{"formula": "MgSnTe₂", "sg": "P4/nmm, #129", "xc": "DFT-PBEsol", "remark": "without LO-TO splitting", "ω_max(Γ) [cm-1]": 239}
{"formula": "RbPuCO₅", "sg": "P6₃/mmc, #194", "xc": "DFT-PBEsol", "remark": "without LO-TO splitting", "ω_max(Γ) [cm-1]": 1472}
{"formula": "KMg₃CdP₃", "sg": "Pmm2, #25", "xc": "DFT-PBEsol", "remark": "without LO-TO splitting", "ω_max(Γ) [cm-1]": 355}
{"formula": "C8H8N2O2", "sg": "C2/c", "case": "at 4.5 GPa", "xc": "r²SCAN+D3(BJ)", "remark": "without LO-TO splitting", "ω_max(Γ) [cm-1]": 3249}
{"formula": "Ru3Ni5", "sg": "Cmmm", "xc": "MACE-MPA-0 (machine-learned potential)", "remark": "without LO-TO splitting", "ω_max(Γ) [cm-1]": 203}
{"formula": "hcp magnesium", "sg": "P6₃/mmc, #194", "case": "+2% biaxial strain in the (0001) plane", "measured": "unstrained Mg (hcp, P63/mmc): highest zone-centre phonon = 7.23 THz (290 K, Γ3+ mode, from force-constant fit to measured phonon data)", "xc": "EAM (force field)", "remark": "without LO-TO splitting", "ω_max(Γ) [cm-1]": 323}
{"formula": "zirconium titanate (ZrTiO₄)", "sg": "I4₁md, #109", "case": "at 3 GPa", "measured": "ZrTiO4 (zirconium titanate, Zr/Ti disordered, Pbcn) at ambient pressure: highest zone-centre phonon = 790 cm⁻¹ (powder, Raman spectroscopy)", "xc": "DFT-PBEsol", "remark": "without LO-TO splitting", "ω_max(Γ) [cm-1]": 803}
{"formula": "CSe2", "sg": "Pnma", "xc": "DFT (LDA)", "remark": "without LO-TO splitting", "ω_max(Γ) [cm-1]": 1312}